Calculated properties

| crystal | symmetry | system | theory | remark | result | measured |
|---|---|---|---|---|---|---|
| BaZrGe2 | Pmn21, orthorhombic | (100) surface, 7.8 Å thick layer | DFT-PBE | - | workfunction 2.78 eV | - |
| aluminum antimonide (AlSb) | - | - | PBE+D3(BJ) | - | V/N 29.2 A^3/atom | volume = 28.86 Å³/atom (diffraction) |
| Cd3S2Se | P3m1, trigonal | As substitutional on S (site 2 of 2), 1 in every 8 substituted | DFT (r2SCAN) | - | substitution energy E_sub 2.43 eV | - |
| MgCd2Ag3 | P-3m1 | - | DFT-PBEsol | doubtful: it includes the strain energy of another functional's geometry | enthalpy of formation -0.13 eV atom⁻¹ | - |
| ThCr2Si2 | I4/mmm, tetragonal | Zr substitutional on Th, 1 in every 5 substituted | DFT (r2SCAN) | doubtful: it includes the strain energy of another functional's geometry | substitution energy E_sub 1.12 eV | - |
| NiCu | P-6m2, hexagonal | (11-20) surface, 8.6 Å thick layer | DFT-PBEsol | - | mean nearest-neighbor separation 2.395 Å; separation of the film's two opposite outermost atomic planes 7.366 Å; shortest interatomic distance 2.338 Å | - |
| InPb | - | film, in (010) orientation,, thickness ≈ 10 Å, indexed as {110} in the underlying cubic cell, Sn substituted for the outermost In | DFT-PBEsol | doubtful | DOS within ~0.2 eV of E_F 0.492 states/eV per atom | - |
| scheelite-type calcium molybdate | - | (001) surface, 11.6 Å thick layer | DFT-PBE | - | computed E_g^dir 3.304 eV | bulk CaMoO4 (I41/a): band gap = 4.76 eV (single crystal, optical absorption edge) |
| tantalum nitride (TaN) | - | film, in (11-20) orientation,, about 10 Å thick, with niobium in place of the outermost tantalum | hybrid DFT (HSE06) | - | computed bandgap energy 0.00 eV | - |
| Ti2Mo5 | C2/m, monoclinic | - | DFT (r2SCAN) | - | V/N 15.7 A^3/atom | - |
| ordered Sc0.5In0.5N | Pmn21, orthorhombic | O substitutional on N (next to 1 In and 3 Sc), 1 in every 16 substituted | DFT-PBEsol | - | computed largest spacing between adjacent energy levels near the Fermi level 1.377 eV; computed occupied-unoccupied gap 0.000 eV | - |
| ordered Na1.5Li1.5Bi | P-6m2, hexagonal | Se substitutional on Bi (next to 2 Li and 9 Na), 1 in every 6 substituted | PET-OMat-S+D3(BJ) (machine-learned potential) | - | substitution energy E_sub -1.77 eV | - |
| TaNbW2S8 | - | Cl substitutional on S (next to 1 Nb, 1 Ta and 1 W) in a sheet, 1 in every 24 substituted | r²SCAN+SOC | - | DOS within ~0.4 eV of E_F 0.340 states/eV per atom | - |
| rock-salt NaBr | Fm-3m | (001) surface, 5.9 Å film | PBE+D3 | - | computed bandgap energy 4.39 eV | bulk NaBr (NaCl structure, Fm-3m): band gap = 7.5 eV (approximate value) |
| rock-salt magnesium selenide | Fm-3m, cubic | (001) surface, 8.2 Å thick layer | DFT (r2SCAN) | - | specific surface energy 0.42 J/m2 | - |
| ordered Zr0.5Ti0.5Si | Pmn21, orthorhombic | (100) surface, 9.3 Å thick layer | RPBE | - | computed bandgap energy 0.00 eV | - |
| ordered In0.5Ga0.5Se | - | free-standing 2D crystal | hybrid DFT (HSE06) | - | computed bandgap energy 2.65 eV | - |
| copper (Cu) | - | - | DFT (LDA) | - | DOS within ~0.4 eV of E_F 0.327 states/eV per atom | - |
| Cs2TiCl4Br2 | Imm2, orthorhombic | - | DFT-PBEsol | - | enthalpy of formation -1.84 eV atom⁻¹ | - |
| Ba2ZrPbO6 | Fm-3m, cubic | La substitutional on Ba, 1 in every 8 substituted | DFT (r2SCAN) | doubtful: the moment doesn't fit the electron count, so bands are partly filled on this k-mesh | net spin magnetic moment per cell 0.630 μB; highest spin magnetic moment among all atomic sites 0.046 μB | - |
| BaHg | Pm-3m | (110) surface, 17.3 Å film | DFT (r2SCAN) | - | DOS within ~0.2 eV of E_F 0.815 states/eV per atom | - |
| TiMo4 | Fmmm | - | PET-OMAD-S (machine-learned potential) | - | bulk elastic modulus 218 GPa | - |
| Mg2GeSiO6 | R3 | neutral Mg-on-Ge antisite, 40-atom cell, from the pure elements | DFT-PBE | - | energy of formation 2.35 eV | - |
| Ti2GaAs3 | P-6m2, hexagonal | - | DFT (LDA) | - | DOS within ~0.4 eV of E_F 0.582 states/eV per atom | - |
| Al5GaAs4Sb2 | P1, triclinic | - | PET-OMat-S+D3(BJ) (machine-learned potential) | - | bulk elastic modulus 65 GPa | - |
| Te2Se | C2, monoclinic | (100) surface, 7.2 Å thick layer | DFT (r2SCAN) | doubtful: it includes the strain energy of another functional's geometry | specific surface energy 0.08 J/m2 | - |
| potassium bismuthate (KBiO3) | R-3c, rhombohedral | (11-20) surface, 9.1 Å thick layer | DFT-PBE | - | workfunction 6.26 eV | - |
| CdZnS2 | R3m | (11-20) surface, 5.9 Å film | DFT-PBE | - | EA 3.89 eV | - |
| NbW2MoSi8 | Cmmm, orthorhombic | (010) surface, 7.9 Å thick layer | DFT (r2SCAN) | - | workfunction 4.50 eV | - |
| CoNiSi4 | P4/nmm, tetragonal | (100) surface, 7.5 Å thick layer | DFT-PBE | - | DOS within ~0.2 eV of E_F 0.408 states/eV per atom | - |
| B1 zinc oxide | - | Cu substitutional on Zn, 1 in every 16 substituted | LAK | - | net spin magnetic moment per cell 1 μB; highest spin magnetic moment among all atomic sites 0.666 μB | - |
| NaTaO3 | Cmcm | (100) surface, 3.6 Å film | DFT-PBE | - | E_vac − E_VBM 6.48 eV | - |